Calculated properties

Compound & Symmetry & Case & experiment & Theory & Result \\
\hline
Fe2PtPd & Pmmm & - & - & DFT (PBEsol) & lattice parameter along the a axis 2.677 angstrom; unit-cell parameter b 3.707 angstrom; c 5.365 angstrom; density ρ 12.88 g/cm3; average distance from each atom to its closest neighbor 2.648 angstrom; average nearest-neighbor distance around Pt (CN = 12) 2.657 angstrom \\
SnCdS2 & R-3m & - & - & DFT (PBEsol) & lattice parameter along the a axis 3.975 angstrom; c 19.11 angstrom; density ρ 5.624 g/cm3; average distance from each atom to its closest neighbor 2.763 angstrom; average nearest-neighbor distance around S (CN = 6) 2.795 angstrom \\
Nb3AsP2 & Imm2 & - & - & DFT (PBE) & lattice parameter along the a axis 3.399 angstrom; unit-cell parameter b 10.12 angstrom; c 11.54 angstrom; density ρ 6.955 g/cm3; average distance from each atom to its closest neighbor 2.548 angstrom; average nearest-neighbor distance around Nb (CN = 6) 2.575 angstrom \\
B1 cadmium sulfide & - & - & a = 5.464 Å (powder); CdS (greenockite, P63mc): density 4.819 g/cm³ & DFT (r2SCAN) & lattice parameter along the a axis 5.460 angstrom; density ρ 5.896 g/cm3; average distance from each atom to its closest neighbor 2.730 angstrom; average nearest-neighbor distance around Cd (CN = 6) 2.730 angstrom \\
WSe2 (tungsten diselenide) & - & free-standing 2D crystal, untwisted bilayer, Se facing a hollow of the other layer & - & rev-vdW-DF2 & lattice parameter along the a axis 3.301 angstrom; average distance from each atom to its closest neighbor 2.543 angstrom; thickness between the outermost atoms 9.957 angstrom; center-to-center interlayer distance 6.590 angstrom \\
NbWSe4 & P-6m2 & - & - & PBE+D3(BJ) & lattice parameter along the a axis 3.348 angstrom; c 12.65 angstrom; density ρ 8.011 g/cm3; average distance from each atom to its closest neighbor 2.564 angstrom; average nearest-neighbor distance around Se (CN = 3) 2.564 angstrom \\
Ta2TiCN2 & Pm & - & - & DFT (r2SCAN) & lattice parameter along the a axis 5.082 angstrom; unit-cell parameter b 2.904 angstrom; c 5.250 angstrom; density ρ 11.01 g/cm3; average distance from each atom to its closest neighbor 2.086 angstrom; interaxial angle β in the conventional cell 118.9 deg \\
millerite (NiS) & R3m & - & a = 9.616, c = 3.152 Å (millerite), density 5.5 g/cm³ (millerite, given as specific gravity) & DFT (r2SCAN) & lattice parameter along the a axis 9.505 angstrom; c 3.124 angstrom; density ρ 5.549 g/cm3; average distance from each atom to its closest neighbor 2.246 angstrom; average nearest-neighbor distance around S (CN = 5) 2.285 angstrom \\
GaAlO3 & Cm & - & - & DFT (PBEsol) & lattice parameter along the a axis 12.02 angstrom; unit-cell parameter b 2.978 angstrom; c 5.732 angstrom; density ρ 4.825 g/cm3; average distance from each atom to its closest neighbor 1.825 angstrom; interaxial angle β in the conventional cell 103.9 deg \\
HfSTe & - & free-standing 2D crystal, 2L, parallel, top-layer Te over bottom-layer S & - & PBE+D3(BJ) & lattice parameter along the a axis 3.750 angstrom; average distance from each atom to its closest neighbor 2.653 angstrom; thickness between the outermost atoms 10.11 angstrom; center-to-center interlayer distance 6.875 angstrom \\
SnSb2Se2Te2 & - & free-standing 2D crystal, 180°-twisted bilayer, Te-on-Se stacking & - & PBE+D3(BJ) & lattice parameter along the a axis 4.170 angstrom; average distance from each atom to its closest neighbor 2.924 angstrom; thickness between the outermost atoms 24.14 angstrom; center-to-center interlayer distance 13.53 angstrom \\
Ga3As2Bi & I-4m2 & - & - & DFT (PBE) & lattice parameter along the a axis 4.232 angstrom; c 17.94 angstrom; density ρ 5.871 g/cm3; average distance from each atom to its closest neighbor 2.563 angstrom; average nearest-neighbor distance around Bi (CN = 4) 2.715 angstrom \\
TaS2 (tantalum disulfide) & - & free-standing 2D crystal, untwisted bilayer, S facing a hollow of the other layer & - & PBE+D3(BJ) & lattice parameter along the a axis 3.306 angstrom; average distance from each atom to its closest neighbor 2.469 angstrom; thickness between the outermost atoms 9.113 angstrom; center-to-center interlayer distance 5.975 angstrom \\
MgSiO3 (magnesium metasilicate) & C2/m & - & MgSiO3 (phase not stated): density 3.19 g/cm³ (monoclinic) & DFT (PBE) & lattice parameter along the a axis 10.80 angstrom; unit-cell parameter b 2.828 angstrom; c 6.389 angstrom; density ρ 3.540 g/cm3; average distance from each atom to its closest neighbor 1.787 angstrom; interaxial angle β in the conventional cell 105.1 deg \\
BN (boron nitride) & - & free-standing 2D crystal, 180°-twisted bilayer, N-on-B stacking & - & rev-vdW-DF2 & lattice parameter along the a axis 2.510 angstrom; average distance from each atom to its closest neighbor 1.449 angstrom; thickness between the outermost atoms 3.296 angstrom; center-to-center interlayer distance 3.295 angstrom \\
ordered SnS0.5Se1.5 & P3m1 & - & - & PBE+D3(BJ) & lattice parameter along the a axis 3.798 angstrom; c 11.91 angstrom; density ρ 5.654 g/cm3; average distance from each atom to its closest neighbor 2.687 angstrom; average nearest-neighbor distance around Sn (CN = 6) 2.694 angstrom \\
ScNbO4 (scandium niobate) & Cmmm & - & - & DFT (PBE) & lattice parameter along the a axis 6.708 angstrom; unit-cell parameter b 6.921 angstrom; c 3.136 angstrom; density ρ 4.605 g/cm3; average distance from each atom to its closest neighbor 2.008 angstrom; average nearest-neighbor distance around Nb (CN = 6) 2.008 angstrom \\
Pd3CoSe2Te2 & P3m1 & - & - & DFT (PBE) & lattice parameter along the a axis 3.975 angstrom; c 11.34 angstrom; density ρ 8.470 g/cm3; average distance from each atom to its closest neighbor 2.652 angstrom; average nearest-neighbor distance around Se (CN = 6) 2.690 angstrom \\
WSeTe & - & sheet, two layers, parallel, Se over a hollow & - & rVV10 & lattice parameter along the a axis 3.472 angstrom; average distance from each atom to its closest neighbor 2.646 angstrom; thickness between the outermost atoms 10.43 angstrom; center-to-center interlayer distance 6.902 angstrom \\
Co2FeSi & Fm-3m & - & a = 5.658 Å & DFT (PBE) & lattice parameter along the a axis 5.620 angstrom; density ρ 7.551 g/cm3; average distance from each atom to its closest neighbor 2.434 angstrom; average nearest-neighbor distance around Si (CN = 8) 2.434 angstrom \\
WO3 & P4/nmm & - & a = 5.303, c = 3.935 Å (diffraction); WO3 (monoclinic, P21/c): density 7.2 g/cm³ & DFT (PBEsol) & lattice parameter along the a axis 5.332 angstrom; c 3.924 angstrom; density ρ 6.903 g/cm3; average distance from each atom to its closest neighbor 1.834 angstrom; average nearest-neighbor distance around W (CN = 6) 1.921 angstrom \\
LaHO2 & P21/m & - & density 5360 kg/m³, or 5.36 g/cm³ (monoclinic) & DFT (r2SCAN) & lattice parameter along the a axis 4.443 angstrom; unit-cell parameter b 3.935 angstrom; c 6.413 angstrom; density ρ 5.335 g/cm3; average distance from each atom to its closest neighbor 1.684 angstrom; interaxial angle β in the conventional cell 107.3 deg \\
PtSeTe & - & sheet & - & PBE+D3(BJ) & lattice parameter along the a axis 3.844 angstrom; average distance from each atom to its closest neighbor 2.596 angstrom; thickness between the outermost atoms 2.732 angstrom \\
SnSeTe & - & free-standing 2D crystal, 180°-twisted bilayer, Te-on-Sn stacking & - & PBE+D3(BJ) & lattice parameter along the a axis 3.951 angstrom; average distance from each atom to its closest neighbor 2.827 angstrom; thickness between the outermost atoms 9.651 angstrom; center-to-center interlayer distance 6.236 angstrom \\
ordered HfS0.5Se0.5Te & P3m1 & - & - & PBE+D3(BJ) & lattice parameter along the a axis 3.768 angstrom; c 12.60 angstrom; density ρ 7.752 g/cm3; average distance from each atom to its closest neighbor 2.689 angstrom; average nearest-neighbor distance around Hf (CN = 3) 2.593 angstrom \\
HgGeSe2 & - & free-standing 2D crystal, 180°-twisted bilayer, Se-on-Hg stacking & - & rev-vdW-DF2 & lattice parameter along the a axis 4.122 angstrom; average distance from each atom to its closest neighbor 2.624 angstrom; thickness between the outermost atoms 12.74 angstrom; center-to-center interlayer distance 7.864 angstrom \\
GaCBr & - & free-standing 2D crystal, 2L, parallel, top-layer Br over bottom-layer Ga & - & PBE+D3(BJ) & lattice parameter along the a axis 3.411 angstrom; average distance from each atom to its closest neighbor 2.073 angstrom; thickness between the outermost atoms 17.11 angstrom; center-to-center interlayer distance 10.18 angstrom \\
Ti2PBr & P-6m2 & - & - & DFT (PBE) & lattice parameter along the a axis 3.368 angstrom; c 6.924 angstrom; density ρ 5.044 g/cm3; average distance from each atom to its closest neighbor 2.541 angstrom; average nearest-neighbor distance around Br (CN = 6) 2.740 angstrom \\
ordered In0.5Ga0.5S0.5Se0.5 & - & free-standing 2D crystal, 180°-twisted bilayer, S-on-Ga stacking & - & PBE+D3(BJ) & lattice parameter along the a axis 3.818 angstrom; average distance from each atom to its closest neighbor 2.507 angstrom; thickness between the outermost atoms 13.08 angstrom; center-to-center interlayer distance 8.067 angstrom \\
PtAu4 & R-3m & - & - & DFT (PBEsol) & lattice parameter along the a axis 2.855 angstrom; c 35.13 angstrom; density ρ 19.74 g/cm3; average distance from each atom to its closest neighbor 2.837 angstrom; average nearest-neighbor distance around Au (CN = 12) 2.865 angstrom \\
HfSe2 & - & sheet & - & PBE+D3(BJ) & lattice parameter along the a axis 3.638 angstrom; average distance from each atom to its closest neighbor 2.693 angstrom; thickness between the outermost atoms 3.373 angstrom \\
Bi2Zn & I4/mmm & - & - & DFT (r2SCAN) & lattice parameter along the a axis 3.660 angstrom; c 12.47 angstrom; density ρ 9.606 g/cm3; average distance from each atom to its closest neighbor 3.024 angstrom; average nearest-neighbor distance around Bi (CN = 4) 3.024 angstrom \\